Calculated properties

formula & space group & case & theory & result & experiment \\
\hline
AgAlCl3Br & P1 & on the lattice of AgGaCl3Br & PBEsol & total (electronic + ionic) dielectric constant 4.9 & - \\
HfO$_{2}$ & P4$_{2}$/nmc, no. 137 & +4.5% uniaxial strain along [001], other dimensions held & HSE06 & computed lowest direct band-gap energy E$_{dir}$ 6.497 eV; E(ε) − E(0) 17.93 meV per atom; uniaxial stress (+ tensile, − compressive) 11.16 GPa & unstrained HfO2 (monoclinic, P21/c): smallest direct gap = 5.61 eV (powder, 300 K, diffuse reflectance) \\